Simulation summary

[DFT-PBEsol] YScSi in P4/nmm: volume = 22.1 Å³/atom
[DFT (LDA)] orthorhombic Sr₂Au₂ZnSi₅ in Amm2, no. 38: volume = 18.9 Å³/atom
[DFT-HSE06] triclinic IrGeTe₄ in P1̄, no. 2: volume = 26.0 Å³/atom
[DFT-PBEsol] monoclinic SnSi₄C in Cm, no. 8: volume = 18.4 Å³/atom
[PET-MAD-S 1.6 (machine-learned potential)] rhombohedral Ga₄Al₃NAs₆ in R3m, no. 160: volume = 21.0 Å³/atom
[DFT-r2SCAN] monoclinic Mg₆IrRh₂Cu₃ in C2/m, no. 12, at p = 12 GPa: volume = 13.5 Å³/atom
[r²SCAN+D3(BJ)] La2CuAuZn4Sn2 in Amm2: volume = 20.9 Å³/atom
[HISS] Nb5Ga in P2/m, +1.5% uniaxial strain along [100]: volume = 17.3 Å³/atom
[DFT (LDA)] trigonal RuCoNiAl₃ in P3m1, no. 156: volume = 11.8 Å³/atom
[DFT-r2SCAN] Sr2Ta2O7 in Cmcm, at 15 GPa: volume = 12.6 Å³/atom; vs experiment: Sr2Ta2O7 (Cmc21) at ambient pressure: volume = 13.84 Å³/atom (diffraction)
[DFT-PBEsol] monoclinic BAl₂N₃ in Cc, no. 9, biaxially strained by -2% in the (100) plane: volume = 8.5 Å³/atom
[GFN1-xTB (tight binding)] rhombohedral ordered Si₂.₅Ge₁.₅C in R3m, no. 160: volume = 17.9 Å³/atom
[WC] tetragonal ordered Mg₀.₄Cd₀.₆Te in I4̄m2, no. 119, +0.8% uniaxial deformation along [100]: volume = 33.8 Å³/atom
[PET-OMat-S (machine-learned potential)] In3Al2P4Sb in Imm2: volume = 25.8 Å³/atom
[DFT-PBEsol] orthorhombic Zr₃NiO in Cmcm, no. 63, biaxially strained by +2% in the (001) plane: volume = 16.0 Å³/atom
[MS-PBEl] hexagonal BaPtSn in P6̄m2, no. 187: volume = 30.2 Å³/atom
[DFT-PBEsol] monoclinic Ag₂CdGeSe₂Te₂ in C2, no. 5: volume = 28.3 Å³/atom
[DFT (LDA)] monoclinic AuSnIn₂ in Pm, no. 6: volume = 23.6 Å³/atom
[PET-OMat-S (machine-learned potential)] monoclinic SnPb₃S₃Se in Cm, no. 8: volume = 27.3 Å³/atom
[SevenNet-0 (machine-learned potential)] trigonal NaAgPtBr₆ in P312, no. 149: volume = 30.3 Å³/atom
[DFT-PBEsol] tetragonal lithium aluminum selenide in I4/mcm, no. 140: volume = 20.5 Å³/atom
[DFT-PBEsol] orthorhombic Hf₆NbCr₂In₃ in Cmmm, no. 65: volume = 19.1 Å³/atom
[PET-OMAD-S (machine-learned potential)] tetragonal Ta₂NbRu in P4/mmm, no. 123: volume = 16.4 Å³/atom
[r²SCAN+SOC] tetragonal V₂IrCu in P4/mmm, no. 123: volume = 13.2 Å³/atom